First-principles data

monoclinic CrCs2I4 (space group P21/m)
functional: PBE
calculated band-gap energy: 0.25 eV

cubic K3Pt4Ti (space group I-43m)
functional: r2SCAN
net magnetic moment μ: 0.00 μB/atom

KLiMoO4 (space group P63)
functional: r2SCAN
heat of formation: -2.30 eV/atom

tetragonal Cr2PdPt (space group P4/mmm)
functional: PBE
largest atomic magnetic moment: 2.67 Bohr magnetons
μ_0M_s: 0.00 T
absolute DOS spin polarization at EF: 0.0 %
energy of the lowest non-ferromagnetic order relative to the ferromagnetic state: -413 meV per magnetic atom

MgInBr3 (space group Pnma)
functional: PBE
density ρ: 4.04 g/cm3
energy above the convex hull of competing phases: 10 meV/atom
E_coh: 2.76 eV/atom

tetragonal LuNaO8W2 (space group I-4)
functional: r2SCAN
heat of formation: -2.72 eV/atom

tetragonal ordered Cd0.5Zn0.5S (space group P-4m2)
functional: HSE06
calculated minimum vertical gap between the valence and conduction bands: 2.59 eV

monoclinic MoO3Sr (space group P21/m)
functional: r2SCAN+U
largest atomic magnetic moment: 1.04 Bohr magnetons
μ_0M_s: 0.00 T
energy of the lowest non-ferromagnetic order relative to the ferromagnetic state: -100 meV per magnetic atom

hexagonal Bi5HfLa3 (space group P63/mcm)
functional: r2SCAN
calculated band-gap energy: 0.00 eV

Th3PaSb5 (space group P63/mcm)
functional: r2SCAN+rVV10
atomic volume: 28.0 Å3/atom

tetragonal AlGeRe (space group P4/mmm)
functional: r2SCAN
density ρ: 11.10 g/cm3
E_coh: 5.23 eV/atom
density of states at the Fermi level: 0.06 per eV per atom

trigonal B2LuO6Sc (space group P-31c)
functional: PBE
density ρ: 5.12 g/cm3
energy above the convex hull of competing phases: 8 meV/atom
E_coh: 6.98 eV/atom

LiTl2InF6 (space group Fm-3m)
functional: PBE0
calculated band-gap energy: 5.96 eV

triclinic Cl4I6O7S2 (space group P1)
functional: r2SCAN+D4
density ρ: 3.39 g/cm3

monoclinic F4PbSn (space group P21/m)
functional: r2SCAN
atomic volume: 16.6 Å3/atom

cubic Au2TiZn (space group Fm-3m)
functional: r2SCAN
net magnetic moment μ: 0.00 μB/atom

triclinic F6LuRb2Tl (space group P1)
functional: HSE06
heat of formation: -3.19 eV/atom

orthorhombic CaCoPt2Si2 (space group Cmmm)
functional: r2SCAN
heat of formation: -0.83 eV/atom

rhombohedral LiNbO6Sc2 (space group R3)
functional: r2SCANh
net magnetic moment μ: 0.00 μB/atom

monoclinic Cs2I3K (space group C2/m)
functional: HSEsol
heat of formation: -1.66 eV/atom

cubic AcBiPd (space group F-43m)
functional: r2SCAN+rVV10
atomic volume: 29.5 Å3/atom

cubic CrISe (space group F-43m)
functional: PBE
heat of formation: -0.47 eV/atom

Ca2HgO3 (space group Amm2)
functional: r2SCAN
atomic volume: 15.2 Å3/atom

monoclinic CoO4P (space group Cc)
functional: r2SCAN+U
largest atomic magnetic moment: 2.90 Bohr magnetons
μ_0M_s: 0.00 T
energy of the lowest non-ferromagnetic order relative to the ferromagnetic state: -14 meV per magnetic atom
observed: CoO4P (Pnma): ordered moment 3.1 μB (for Co, neutron powder diffraction)